First-principles data

With DFT (PBE), we obtain for Al₂Ga₂O₈Si (No. 12) (-1.6% biaxial strain in the (001) plane) (remark: doubtful) a hole mass (harmonic mean over directions) of 3.229 m_e.

With DFT (PBEsol), we obtain for Al₂Ni (No. 139) (-1% biaxial strain in the (001) plane) a lowest optical phonon at the zone centre (negative if imaginary) of 201.7 cm⁻¹.

With DFT (PBEsol), we obtain for TiMoC (P3m1) a density of states within about 0.2 eV of the Fermi level of 0.633 states/eV per atom, a mean Fermi velocity of 2.080 10⁵ m/s, a Drude plasma energy (mean over directions) of 2.300 eV, a Drude plasma energy (in the basal plane) of 2.278 eV, a Drude plasma energy (along c) of 2.343 eV and a resistivity times mean free path, ρλ (mean over directions) of 19.02 10⁻¹⁶ Ω m².

Calculations on HfZr2CN2 (P3m1) with DFT (PBE) yield a lattice constant a of 3.268 Å, a lattice constant c of 7.984 Å, a density of 9.018 g/cm³, a mean distance to the nearest neighbour of 2.292 Å, a shortest distance from Hf to its first shell of neighbours of 2.280 Å and a longest distance from Hf to its first shell of neighbours of 2.322 Å.

Calculations on O₉Pb₃Ti₂Zr (No. 25) (+2% biaxial strain in the (001) plane, other dimensions held) with r2SCAN meta-GGA (remark: doubtful) yield a mean electron mass of 1.30 m_e.

Calculations on Si₆Ta₂V (No. 21) with DFT (PBE) yield a volume of 14.2 Å³/atom.

Calculations on tetragonal zirconium oxide sulfide (+2% biaxial strain in the (001) plane) with DFT-LDA (remark: doubtful) yield a static permittivity of 22.2.

With r2SCAN meta-GGA, we obtain for SnSiN2O (Cc) a theoretical smallest direct gap of 2.935 eV.

Calculations on GaInSe₂Te (No. 160) with PBE+D3(BJ) yield a density of states within about 0.2 eV of the Fermi level of 0.264 states/eV per atom.

With r2SCAN+rVV10, we obtain for CdCu2 (I4/mmm) (on the lattice of ScCu2) a density of states within about 0.2 eV of the Fermi level of 0.289 states/eV per atom and a mean Fermi velocity of 12.74 10⁵ m/s.

Calculations on Mn6AuAlC2 (P4/mmm) with AM05 yield a net moment of 1.14 μB/atom.

Calculations on CuGa₈Y₂ (No. 123) with r2SCAN meta-GGA yield an energy of formation of -0.42 eV/atom.

Calculations on O₈Sn₃Zn₂ (No. 12) with r2SCAN meta-GGA yield a theoretical smallest direct gap of 2.019 eV.

Calculations on Cr₅N₁₂Ta₅ (No. 150) with MACE-MPA-0 (machine-learned potential) yield a shear modulus (Hill average) of 67.07 GPa, a Young's modulus (Hill average) of 178.2 GPa, an elastic constant C11 of 342.6 GPa, an elastic constant C12 of 141.7 GPa, an elastic constant C13 of 84.04 GPa and an elastic constant C33 of 275.0 GPa.

Calculations on AgBrCl₃Li₃ (No. 107) with DFT (PBE) yield a lattice constant a of 5.171 Å, a lattice constant c of 12.23 Å, a density of 3.199 g/cm³, a mean distance to the nearest neighbour of 2.517 Å and a shortest distance from Cl to its first shell of neighbours of 2.399 Å.

With HSE06@PBE, we obtain for C₃GeO₈ (No. 5) (+4.5% biaxial strain in the (001) plane) a theoretical band gap of 6.43 eV.

Calculations on CGe₂PbSi₂ (No. 156) with r2SCAN meta-GGA yield a density of states within about 0.2 eV of the Fermi level of 0.220 states/eV per atom.

Calculations on MoReS₄ (No. 164) with PBE+D3(BJ) yield a lattice constant a of 3.142 Å, a lattice constant c of 23.90 Å, a density of 6.672 g/cm³, a mean distance to the nearest neighbour of 2.396 Å, a shortest distance from S to its first shell of neighbours of 2.383 Å and a longest distance from S to its first shell of neighbours of 2.415 Å.

Calculations on CoPdPt₂Si₄ (No. 6) (-1% biaxial strain in the (100) plane) with DFT (PBE) yield a longest distance from Pt to its first shell of neighbours of 2.907 Å and a strain normal to the (100) plane of 0.926 %.

With HSE06 hybrid DFT, we obtain for In₂N₅Sc₃ (No. 166) a theoretical band gap of 2.34 eV.

Calculations on Lu₂MgO₆Sn (No. 123) with MACE-MPA-0 (machine-learned potential) (remark: without LO-TO splitting) yield a top optical phonon of 911 cm-1.

With DFT (PBE), we obtain for hexagonal-diamond Ge (P63/mmc) a density of 5.054 g/cm³, a mean distance to the nearest neighbour of 2.489 Å, a lattice constant a of 4.059 Å, a lattice constant c of 6.688 Å and a mean distance from the Ge site to its 4 nearest neighbours of 2.493 Å. Experimentally, Ge (P63/mmc) has a = 3.986, c = 6.577 Å (nanostructure, synchrotron X-ray diffraction). Experimentally, Ge (diamond cubic, Fd-3m) has a density of 5.323 g/cm³ (293 K).

Calculations on Ga₂NbNi₉ (No. 123) (+1% biaxial strain in the (001) plane) with DFT (PBE) (remark: doubtful: the average over energy may be far from the value at the Fermi level itself, and can even change the other way) yield a density of states within about 0.4 eV of the Fermi level of 0.541 states/eV per atom.

With RPBE, we obtain for Ge₂IrNi (No. 26) a density of states within about 0.2 eV of the Fermi level of 0.298 states/eV per atom.

With r2SCAN meta-GGA, we obtain for AgPtW₂ (No. 25) (on the lattice of W2CoPt) a density of states within about 0.2 eV of the Fermi level of 0.419 states/eV per atom and a mean Fermi velocity of 4.755 10⁵ m/s.

With PBE+D3(BJ), we obtain for HfPtSSe3 (P3m1) an elastic constant C33 of 37.50 GPa, an elastic constant C44 of 17.40 GPa and a Poisson's ratio (Hill average) of 0.221.

With GFN1-xTB (tight binding), we obtain for carborundum (SiC) (No. 8) (+1.6% uniaxial strain along [010]) a volume of 11.7 Å³/atom. Measurements on unstrained SiC (R3m) find a volume of 10.34 Å³/atom (diffraction).

Calculations on ilmenite-type MnSnO3 (R-3) with DFT (PBEsol) (remark: not the ground state; doubtful) yield a density of states within about 0.2 eV of the Fermi level of 0.036 states/eV per atom and a spin polarisation near the Fermi level of 87.17 %.

With PBE+D4, we obtain for Cs4ClBr3 (Cmmm) (-1.5% biaxial strain in the (001) plane) a mean electron mass of 0.32 m_e.

Calculations on Ba₃O₉SnTi₂ (No. 123) (-1.6% uniaxial strain along [001]) with DFT (PBE) yield an energy relative to the unstrained cell of 2.650 meV/atom and a uniaxial stress, positive in tension of -3.806 GPa.

Calculations on magnesium germanium nitride (MgGeN₂) (No. 160) (+0.75% biaxial strain in the (0001) plane) with MACE-MPA-0 (machine-learned potential) yield a lowest optical phonon at the zone centre (negative if imaginary) of 150.1 cm⁻¹.

With DFT (PBEsol), we obtain for GeSiTiZr (No. 25) a volume of 16.8 Å³/atom.